Computed values

Within HSE06, Cu2Y [Imma] is found to have a volume of 18 Å³/atom. In experiments on Cu2Y (Imma), the volume is 18.07 Å³/atom (diffraction).
NaCl-type RbBr (on the r2SCAN+rVV10 structure) was studied in HSE06, where its calculated smallest valence-to-conduction band separation at the same k-point equals 5.53 eV. In the lab, it shows a band gap of 7.2 eV (NaCl structure).
Within MS2, orthorhombic CaZrO3 [Pnma] is found to have a calculated band gap of 4.4 eV.
alpha-MoO3 [Pnma] was studied in r2SCAN+rVV10, where its volume equals 12 Å³/atom. In the lab, MoO3 (Pnma) shows a volume of 12.69 Å³/atom (diffraction).
CeS [Fm-3m] was studied in BEEF-vdW, with its ensemble's spread, where its heat of formation equals -2.1 eV atom⁻¹. Experiment gives it a formation enthalpy of -456.7 kJ/mol, or -2.367 eV/atom (298 K).
ZrLa2S5 [Pnma] was studied in rev-vdW-DF2, where its cell parameter a equals 11.413 Å, its length of lattice vector b equals 8.233 Å and its cell parameter along the c axis equals 7.374 Å. In experiments on it, a = 11.478, b = 8.201, c = 7.38 Å (100 K, diffraction, on the paper's own axes).
Within MS2, Ti2AlC MAX phase [P63/mmc] is found to have a volume of 14 Å³/atom.
Within optB86b-vdW, Ni2Sc [Fd-3m] is found to have a site-resolved spin magnetic moment of Sc of 0.00 μB and a site-resolved spin magnetic moment of Ni of 0.00 μB.